Crystal & Space group & Case & Method & Remark & Result & experimental value \\
\hline
Sr2LaFe2RuO9 & P-3m1 & - & r2SCAN+rVV10 & doubtful: it includes the strain energy of another functional's geometry & formation enthalpy -2.44 eV atom⁻¹ & - \\
γ-GeSe & P63mc & - & HSE12 & - & computed lowest direct bandgap 0.521 eV & GeSe (Pnma): smallest direct gap = 1.15 eV (single crystal, room-temperature absorption) \\
MnIr2 & Cmmm & - & MACE-MPA-0 (machine-learned potential) & - & formation enthalpy -0.18 eV atom⁻¹ & - \\
Ca3Si5 & P-62m & - & HSE & - & volume per atom 22.3 Å^3/atom & - \\
Co3NiSi8 & Pm-3m & +4.5% biaxial strain in the (110) plane & GFN1-xTB (tight binding) & - & volume per atom 14.4 Å^3/atom & - \\
CaCu2Sn2 & C2/m & -0.5% uniaxial strain along [001] & MACE-MPA-0 (machine-learned potential) & without LO-TO splitting & highest-frequency Γ mode without LO–TO splitting 197 1/cm & - \\
Li5CuO4 & C2/m & -0.5% biaxial strain in the (100) plane & sX-LDA & - & computed lowest direct bandgap 3.367 eV & - \\
In2Ga2PAs3 & R3m & - & r²SCAN & - & volume per atom 24.9 Å^3/atom & - \\
Sr2CdSe3 & Immm & - & GGA-PBEsol & - & formation enthalpy -1.49 eV atom⁻¹ & - \\
β-BaHfP2O8 & - & -1.5% biaxial strain in the (0001) plane & r²SCAN & - & total (electronic + ionic) dielectric constant 10.5 & - \\
RaAlInBr6 & R3 & - & rev-vdW-DF2 & - & energy of mixing ΔE_mix (reference states: RaIn2Br6 and RaAl2Br6, both in space group R3) -10.53 meV atom⁻¹ & - \\
HfRuCuSi2 & I-4m2 & +1.5% biaxial strain in the (001) plane & r²SCAN & - & DOS near EF (about ±0.2 eV) 0.609 states/eV per atom; total energy per atom referenced to zero strain 4.610 meV atom⁻¹; mean biaxial stress (tension positive) 3.489 GPa & - \\
Ba4Ca2HfO8 & I4/mmm & - & GGA-PBEsol & - & mean high-frequency relative permittivity 3.916; directionally averaged long-wavelength refractive index 1.979; optical anisotropy Δn (ne − no) 0.004 & - \\
Sr2ZnO2Br2 & C2/m & - & GGA-PBEsol & - & lowest optical phonon frequency at Γ (imaginary shown as negative) 60.46 1/cm; mean high-frequency relative permittivity 3.885; directionally averaged long-wavelength refractive index 1.971 & - \\
BaSrSc2Te6 & Cm & - & PET-OMat-S (machine-learned potential) & - & formation enthalpy -1.24 eV atom⁻¹ & - \\
Li5Ag & P-62m & - & HSE & - & volume per atom 18.1 Å^3/atom & - \\
Mg3Hg3S4Se2 & P3m1 & on the lattice of Cd3Hg3S4Se2 & PET-OMAD-S+D3(BJ) (machine-learned potential) & - & lowest optical phonon frequency at Γ (imaginary shown as negative) 18.84 1/cm & - \\
ZnGa2GeN4 & I-42m & +3% biaxial strain in the (001) plane & r²SCAN & - & total energy per atom referenced to zero strain 15.00 meV atom⁻¹; mean biaxial stress (tension positive) 6.875 GPa & - \\
Li4SrSb2 & R-3m & - & rev-vdW-DF2 & without LO-TO splitting & highest-frequency Γ mode without LO–TO splitting 388 1/cm & - \\
Zr2SnS2Se4 & P3m1 & - & rVV10 & - & volume per atom 25.3 Å^3/atom & - \\
SrPtMg2Si & I4mm & - & GGA-PBEsol & - & intrinsic resistivity at 300 K 14.1 μΩ cm & - \\
SrCd2O3 & Immm & - & r2SCAN+D4 & - & volume per atom 14.8 Å^3/atom & - \\
Rb4GaI5 & I4 & - & r²SCAN & - & unit-cell parameter a 11.46 Å; cell length c 7.344 Å; crystal density 3.603 g/cc; average distance from each atom to its closest neighbor 3.444 Å & - \\
Zr6Si2Al & P-62m & on the lattice of Zr6Ga2Al & r²SCAN & - & intrinsic resistivity at 300 K 103.6 μΩ cm & - \\
Fe2CuAl3 & P4/mmm & - & PET-OMat-S (machine-learned potential) & - & volume per atom 12.2 Å^3/atom & - \\
Rb2Ca2SbBi & P4mm & - & HISS+SOC & - & volume per atom 42.2 Å^3/atom & - \\
CrN2 & P63/mmc & - & optB88-vdW+U & without LO-TO splitting & highest-frequency Γ mode without LO–TO splitting 1152 1/cm & - \\
TaCuZn2 & P4/mmm & - & vdW-DF-C09 & - & DOS near EF (about ±0.2 eV) 0.364 states/eV per atom; Fermi velocity averaged over the Fermi surface 6.876 10⁵ m/s & - \\
VSiC2 & Pmn21 & - & GGA-PBEsol & - & bulk modulus K 211 GPa & - \\
ZnAs & Pbca & at 12 GPa & HSE & - & computed band gap 0.88 eV & ZnAs (Pbca) at ambient pressure: band gap = 0.9 eV (diffuse reflectance) \\
MgSn2S3 & Immm & - & HSE & - & formation enthalpy -0.68 eV atom⁻¹ & - \\
CsK3S2 & P-4m2 & - & PET-MAD-S 1.6 (machine-learned potential) & - & single-crystal elastic constant C44 3.66 GPa; Poisson's ratio (Voigt–Reuss–Hill average) 0.347; polycrystalline P-wave velocity 3.378 km/s; polycrystalline transverse sound velocity 1.634 km/s; θD from the mean sound velocity 164.4 K & - \\